formula, space group, case, measured, theory, remark, result
cubic Cu2O, No. 224, +1.5% shear strain between [001] and [110], "unstrained Cu2O (cuprite, Pn-3m): hole mass 0.575 m_e (time-resolved cyclotron resonance)", DFT-LDA, -, reciprocal of the direction-averaged inverse hole effective mass 0.428 mₑ
SiO2, P6222, -, -, DFT (PBEsol), -, lowest optical phonon frequency at Γ (imaginary shown as negative) -65.14 cm⁻¹
orthorhombic ordered In0.8Al0.2Sb, No. 44, at 1.5 GPa, -, DFT (PBE), -, calculated bandgap energy 0.23 eV
Al2TaNbO8, Cm, -, -, DFT-LDA, -, CBM effective mass 1.49 mₑ
hexagonal Nb4CdAlC2, No. 187, -, -, MACE-MPA-0 (machine-learned potential), without LO-TO splitting, maximum zone-center phonon frequency (no LO-TO splitting) 525 cm⁻¹
trigonal CoPt2Ni, No. 156, -, -, LAK, doubtful: it includes the strain energy of another functional's geometry, ΔEf -0.07 eV per atom
orthorhombic KScSn2O6, No. 38, -, -, r2SCAN meta-GGA, -, V/N 13.3 A^3/atom
Nb4CN3, P3m1, -2.25% biaxial strain in the (0001) plane, -, DFT (PBE), -, D(E) averaged from about 0.2 eV below to about 0.2 eV above EF 0.333 states/eV per atom; ΔE vs. the undeformed cell 12.81 meV per atom; half-trace of the in-plane stress tensor (compression negative) -7.102 GPa
trigonal GaAl2, No. 164, -, -, DFT (PBEsol), without LO-TO splitting, maximum zone-center phonon frequency (no LO-TO splitting) 272 cm⁻¹
AsTaF8, Cmmm, at 1 GPa, -, optB88-vdW, doubtful, reciprocal of the direction-averaged inverse hole effective mass 2.607 mₑ
SrMgO2, Pnma, -, -, rigid-ion Morse (force field), -, V/N 14.1 A^3/atom
cubic perovskite PbTiO3, -, -, "PbTiO3 (P4mm): volume 12.68 Å³/atom (298 K, diffraction)", RPBE, -, V/N 12.8 A^3/atom
orthorhombic Fe2Co2PdNi3, No. 25, "+3% biaxial strain in the (001) plane, other dimensions held", -, EAM (force field), -, ΔE vs. the undeformed cell 19.68 meV per atom; half-trace of the in-plane stress tensor (compression negative) 8.317 GPa
Cd5ZnSSe5, Pm, +3.6% uniaxial strain along [010], -, RPBE, -, ΔE vs. the undeformed cell 4.609 meV per atom; uniaxial stress (tension positive) 1.401 GPa
orthorhombic Ba2AlVO6, No. 25, -, -, r2SCAN meta-GGA, -, reciprocal of the direction-averaged inverse hole effective mass 1.448 mₑ
monoclinic ordered ZnS0.5Se0.5, No. 8, +0.5% biaxial strain in the (100) plane, -, DFT (PBEsol), -, longest Zn bond length in the first coordination shell 2.448 angstrom; ε⊥ (normal to the (100) plane) -0.324 %
rhombohedral LaAlO3, No. 167, +0.75% uniaxial strain along [11-20], unstrained LaAlO3 (R-3c): volume 10.85 Å³/atom (diffraction), DFT (PBEsol), -, V/N 10.8 A^3/atom
tetragonal Li2MgNb2O7, No. 139, -, -, HSE06@PBE, -, calculated bandgap energy 3.44 eV
monoclinic VPtNi, No. 15, +2.4% biaxial strain in the (001) plane, -, DFT (PBE), -, D(E) averaged from about 0.2 eV below to about 0.2 eV above EF 0.781 states/eV per atom
Si2CGe, P-4m2, -, -, PET-OMat-S (machine-learned potential), -, V/N 15.4 A^3/atom
Au3Cd, Pm-3m, -, -, vdW-DF-C09, doubtful, average band velocity magnitude at EF 11.61 10⁵ m/s
PbZn2SeTe2, Cm, -, -, SevenNet-0 (machine-learned potential), without LO-TO splitting, maximum zone-center phonon frequency (no LO-TO splitting) 176 cm⁻¹
orthorhombic TiCoNiSi6, No. 44, -, -, SevenNet-l3i5 (machine-learned potential), -, shear modulus (VRH average) 45.27 GPa; E_VRH 122.3 GPa; Poisson's ratio (Hill) 0.350; longitudinal sound speed in the polycrystalline material 6.689 km/s; polycrystalline shear wave velocity 3.211 km/s; θD^el 445.6 K
monoclinic YScTa2O8, No. 3, +1.5% biaxial strain in the (010) plane, -, r2SCAN meta-GGA, -, unit-cell parameter a 5.048 angstrom; lattice parameter b 5.606 angstrom; lattice constant c 5.279 angstrom; mass per unit volume 6.944 g/cc; average nearest-neighbour interatomic distance 1.978 angstrom; shortest center-to-vertex distance in the O coordination polyhedron 1.895 angstrom